Computed values

monoclinic Y₄IrCl₅ (C2/m) by r2SCAN+rVV10 → site-projected magnetic moment of Ir -0.04 μ_B
Sr2CrO4 (Pna21) by r2SCAN+U → site-projected magnetic moment of Cr 1.50 μ_B
Zr5Fe4Ir (P4/mmm) by DFT-r2SCAN → site-projected magnetic moment of Ir -0.12 μ_B
tetragonal Ba₄Sr (I4/m) by DFT-r2SCAN → site-projected magnetic moment of Ba 0.06 μ_B
orthorhombic Fe₆CoRh (Cmmm) by DFT-r2SCAN → site-projected magnetic moment of Co 1.95 μ_B, site-projected magnetic moment of Rh 0.93 μ_B
CsYbGeS3 (Cmcm) by r2SCAN+rVV10 → site-projected magnetic moment of Yb 0.18 μ_B
orthorhombic Co₅Ni₂Rh (Pmmn) by DFT-r2SCAN → site-projected magnetic moment of Ni 0.79 μ_B, site-projected magnetic moment of Rh 0.86 μ_B
hexagonal RbAmS₂ (P6₃/mmc) by r2SCAN+rVV10 → site-projected magnetic moment of Am 5.88 μ_B, site-projected magnetic moment of S -0.12 μ_B
cubic TiMnIr₂ (Fm3̄m) by DFT-r2SCAN → site-projected magnetic moment of Ti 0.13 μ_B, site-projected magnetic moment of Mn 3.94 μ_B, site-projected magnetic moment of Ir 0.39 μ_B
rhombohedral Sc₃Mn₂Co₇ (R3̄m) by DFT-r2SCAN → site-projected magnetic moment of Mn 3.29 μ_B
orthorhombic Li₂CuZnF₈ (Cmmm) by DFT-r2SCAN → site-projected magnetic moment of Cu 1.03 μ_B, site-projected magnetic moment of Zn 0.19 μ_B
hexagonal LaFeNi₄ (P6̄m2) by DFT-r2SCAN → site-projected magnetic moment of La -0.11 μ_B, site-projected magnetic moment of Fe 2.97 μ_B [experimental value: LaFeNi4 (alloy, P6/mmm): ordered moment = 2.11 μB (for Fe, 20 K, neutron powder diffraction)]